Calculated properties

Q: What does MACE-MPA-0 (machine-learned potential) give for CoRuCaAs₂ in I4̄m2, no. 119 (remark: doubtful: it relaxed to a cell whose proportions differ from the given one's by over 8%)?
A: The volume is 17.7 Å³ per atom.

Task: estimate the GGA-PBEsol result for Zn₆Cu₂Ag₂LuLa in Imm2, no. 44 ((010)-plane biaxial strain: -1.6%).
Answer: lowest optical phonon at the zone centre (negative if imaginary) 55.38 cm⁻¹

Task: estimate the PBEsol+D3(BJ) result for Mg2Sn2P3As in C2.
Answer: theoretical band gap 1.19 eV

Task: estimate the r²SCAN result for Ga₄InSb₅ in R3m, no. 160 ((0001)-plane biaxial strain: +2.4%).
Answer: lattice constant a 4.501 Å, lattice constant c 53.36 Å, density 5.334 g/cm³, mean distance to the nearest neighbour 2.681 Å, shortest distance from Ga to its first shell of neighbours 2.655 Å and longest distance from Ga to its first shell of neighbours 2.726 Å

Task: estimate the HSE result for ScYRb₂S₄ in P3̄m1, no. 164 (fixed Cs₂YScS₄ cell).
Answer: theoretical smallest direct gap 3.519 eV

Task: estimate the GGA-PBEsol result for In2Al2GaN4As in Imm2.
Answer: lowest optical phonon at the zone centre (negative if imaginary) 75.11 cm⁻¹

In the lab, unstrained GeBi2Te4 (R-3m) shows an optical gap of 0.23 eV (298 K).
Q: What does vdW-DF3-opt1 give for GeBi2Te4 in R-3m (+1.5% uniaxial strain along [1-100], other dimensions held)?
A: The theoretical smallest direct gap is 0.619 eV.

Q: What does HSE give for ZnPb₃Te₄ in C2/m, no. 12 (fixed Pb₃CdTe₄ cell)?
A: The theoretical smallest direct gap is 1.196 eV.

Experiment gives unstrained MgTiO3 (geikielite, R-3) a band gap of 3.7 eV.
Q: What does DD-r2SCANH give for LiNbO3-type magnesium titanate in R3c, no. 161 ((101̄0)-plane biaxial strain: +2%)?
A: The theoretical band gap is 5.82 eV.

Q: What does DFT-LDA give for CaCo₂SiGa in I4mm, no. 107?
A: The density of states within about 0.2 eV of the Fermi level is 0.545 states/eV per atom.

Q: What does HSE give for AlLiCs₂Cl₆ in Fm3̄m, no. 225 ((111)-plane biaxial strain: +2.25%)?
A: The theoretical smallest direct gap is 5.249 eV, the energy relative to the unstrained cell is 3.911 meV/atom and the mean in-plane stress, positive in tension is 1.007 GPa.

Task: estimate the DFT-LDA result for scandium monogermanide (ScGe) in Cmcm, no. 63 (+1.6% biaxial strain in (001), no Poisson relaxation).
Answer: theoretical band gap 0.00 eV

Task: estimate the PET-OMat-S (machine-learned potential) result for Co₃VS₄ in P4̄3m, no. 215.
Answer: shear modulus (Hill average) 14.87 GPa, Young's modulus (Hill average) 40.30 GPa, elastic constant C11 90.92 GPa, elastic constant C12 24.05 GPa, elastic constant C44 8.04 GPa and Poisson's ratio (Hill average) 0.355

Task: estimate the r²SCAN result for PtCoF₆ in R3̄, no. 148 ((101̄0)-plane biaxial strain: +0.8%).
Answer: lowest optical phonon at the zone centre (negative if imaginary) 143.3 cm⁻¹

In experiments on LiH (Fm-3m), the static permittivity is 12.9 (298 K, 7Li isotope).
Task: estimate the r2SCAN+D4 result for lithium hydride (LiH) in R3m, no. 160.
Answer: static permittivity 12.8

Task: estimate the r²SCAN result for AlGa₃P₃Sb in R3m, no. 160 (remark: doubtful: the gap is so narrow that the bands may be inverted).
Answer: hole mass (harmonic mean over directions) 0.253 m_e

Q: What does MACE-MPA-0 (machine-learned potential) give for NbCuB in P-62m?
A: The lowest optical phonon at the zone centre (negative if imaginary) is 116.5 cm⁻¹.

Q: What does DFT-LDA give for HfSe2I2 in C2/m (remark: doubtful: it includes the strain energy of another functional's geometry)?
A: The energy of formation is -1.05 eV per atom.

Measurements on LaNbO4 (C2/c) find a = 7.358, b = 11.538, c = 5.213 Å (single crystal, single-crystal X-ray diffraction, on the paper's own axes). Measurements on unstrained LaNbO4 (monoclinic, C2/c) find a density of 5.906 g/cm³ (powder, X-ray density, XRD unit cell).
Task: estimate the r²SCAN result for m-lanthanum niobate ((001)-plane biaxial strain: +2.4%).
Answer: lattice constant a 7.585 Å, lattice constant b 11.85 Å, lattice constant c 5.364 Å, density 5.726 g/cm³, mean distance to the nearest neighbour 1.971 Å and shortest distance from Nb to its first shell of neighbours 1.863 Å

Q: What does SOGGA give for AgRuBa₂C in P4/mmm, no. 123?
A: The volume is 25.1 Å³ per atom.

Q: What does r²SCAN give for rhombohedral potassium niobate in R3m, no. 160 ((0001)-plane biaxial strain: -1%)?
A: The strain normal to the (0001) plane is 0.577 %.

Task: estimate the optB88-vdW result for Bi₂CaLi₄ in R3̄m, no. 166.
Answer: theoretical band gap 0.65 eV

Task: estimate the MACE-MPA-0 (machine-learned potential) result for Pt₃PdNi₂Sb₆ in R3̄, no. 148.
Answer: bulk modulus 112 GPa

Q: What does DD-PBE0 give for Sr2CaMgO4 in I-4m2?
A: The theoretical band gap is 6.15 eV.